crystal & space group & system & measured & functional & remark & result \\
\hline
HgCdSeTe & R3m, No. 160 & - & - & r²SCAN & - & lowest optical phonon at the zone centre (negative if imaginary) 21.97 cm⁻¹ \\
Ge2MoTe4 & C2/m, No. 12 & - & - & GGA-PBEsol & - & formation energy 0.0 eV per atom \\
alpha-PbO & P4/nmm, No. 129 & -1% strain applied along the [100] axis & unstrained PbO (litharge (α, tetragonal), P4/nmm): band gap = 1.9 eV & MN15 & - & calculated band gap 3.4 eV \\
Cr2OSBr2 & Pmmn, No. 59 & - & - & GW (G₀W₀@r2SCAN) & - & calculated band gap 2.1 eV \\
CsTiI3 & P63/mmc & - & - & PBEsol+SOC & - & magnetic moment 0.3 μB per atom \\
Ba5SnS6 & C2/m & +3% biaxial strain in the (100) plane & - & HSE & - & lattice constant a 7.563 Å; lattice constant b 13.81 Å; lattice constant c 7.965 Å; density 4.254 g/cm³; mean distance to the nearest neighbour 3.137 Å; shortest distance from Ba to its first shell of neighbours 3.173 Å \\
Cu7Au & P-6m2 & - & - & SevenNet-l3i5 (machine-learned potential) & - & lowest optical phonon at the zone centre (negative if imaginary) 69.48 cm⁻¹ \\
Ru2B3 & P63/mmc & - & - & WC & - & density of states within about 0.2 eV of the Fermi level 0.204 states/eV per atom \\
Ru2Hf2C3 & C2/m, No. 12 & +2.25% strain applied along the [001] axis & - & SevenNet-l3i5 (machine-learned potential) & - & volume 13 Å³ per atom \\
RuNi3Ag3Al & R3m & - & - & SevenNet-0 (machine-learned potential) & - & lowest optical phonon at the zone centre (negative if imaginary) 45.87 cm⁻¹ \\
ScPdCu3Ni & R3m & +1% biaxial strain in the (0001) plane & - & PET-OMat-S (machine-learned potential) & - & energy relative to the unstrained cell 1.850 meV/atom; mean in-plane stress, positive in tension 2.170 GPa \\
ZnWSe4 & Pnc2, No. 30 & - & - & GGA-PBEsol & - & density 7.479 g/cm³; mean distance to the nearest neighbour 2.487 Å \\
RbK4CuAs2 & R-3m, No. 166 & constrained to the RbK4CuSb2 lattice & - & r²SCAN & - & elastic constant C33 6.91 GPa; elastic constant C44 2.70 GPa; Poisson's ratio (Hill average) 0.259; longitudinal speed of sound in a polycrystal 2.225 km/s; transverse speed of sound in a polycrystal 1.269 km/s; elastic Debye temperature 126.6 K \\
δ-GaSe & P6_3mc, No. 186 & - & GaSe (P63mc): band gap = 3.0 eV (film, 2 layers, 77 K, scanning tunnelling spectroscopy) & HSE06+D3 & - & calculated band gap 1.9 eV \\
C10H10F6IN2P & C2/m, No. 12 & -1% equibiaxial strain in (100) & - & rVV10 & doubtful & hole mass (harmonic mean over directions) 1.647 m_e \\
HfMn2Ga5 & I4/mmm, No. 139 & non-spin-polarized & - & r²SCAN & - & volume 14 Å³ per atom \\
CoNiF5 & C2/c, No. 15 & - & - & PBE+U & - & formation energy -2.2 eV per atom \\
PtAg6 & I4/mmm & - & - & GGA-PBEsol & - & lowest optical phonon at the zone centre (negative if imaginary) 46.67 cm⁻¹ \\
MnPd2Ag & P4/mmm & at 16 GPa & - & PET-OMat-S (machine-learned potential) & - & volume 14 Å³ per atom \\
Ti4AgAl5 & P4/mmm & - & - & HSEsol & - & density of states within about 0.2 eV of the Fermi level 0.409 states/eV per atom \\
Au2In4Sn & I4mm, No. 107 & -3.6% strain applied along the [001] axis & - & r²SCAN & - & lattice constant a 3.360 Å; lattice constant c 28.88 Å; density 9.897 g/cm³; mean distance to the nearest neighbour 3.029 Å; shortest distance from In to its first shell of neighbours 2.974 Å; longest distance from In to its first shell of neighbours 3.620 Å \\
Mg2Ga2S2Se3 & P-3m1, No. 164 & - & - & rev-vdW-DF2 & - & formation energy -1.0 eV per atom \\
Cr3Si-type Nb3Si & - & +0.8% strain applied along the [001] axis & - & GGA-PBEsol & - & density of states within about 0.2 eV of the Fermi level 1.315 states/eV per atom; energy relative to the unstrained cell 0.816 meV/atom; uniaxial stress, positive in tension 2.009 GPa \\
Mg3SSe2 & Immm & - & - & TPSS & - & volume 20 Å³ per atom \\
Hf6CN2 & P-31m & -1.5% biaxial strain in the (10-10) plane, other dimensions held & - & r2SCAN+SOC & - & density of states within about 0.2 eV of the Fermi level 0.786 states/eV per atom; energy relative to the unstrained cell 10.15 meV/atom; mean in-plane stress, positive in tension -7.076 GPa \\
Ba3Bi2 & R-3c & - & - & GGA-PBEsol & - & volume 52 Å³ per atom \\
MnZnF4 & P1, No. 1 & - & - & r2SCANh & not the ground state & largest spin moment on one atom 4.452 μB \\
InSn3 & I-42d, No. 122 & - & - & r²SCAN & - & lattice constant a 8.309 Å; lattice constant c 6.347 Å; density 7.139 g/cm³; mean distance to the nearest neighbour 3.029 Å \\
C3Te2 & Cmce, No. 64 & - & - & r2SCAN+D3(BJ) & doubtful & lattice constant a 6.532 Å \\
YMn2Sn2 & I4/mmm & - & - & r²SCAN & not the ground state; doubtful & volume 23 Å³ per atom \\
Ga5Al3TeSe7 & P3m1, No. 156 & -0.75% equibiaxial strain in (0001) & - & r2SCAN+D3(BJ) & - & hole mass (harmonic mean over directions) 0.275 m_e; energy relative to the unstrained cell 1.174 meV/atom; mean in-plane stress, positive in tension -0.939 GPa \\
Rb2PdF3Cl & Amm2, No. 38 & - & - & r²SCAN & - & volume 22 Å³ per atom \\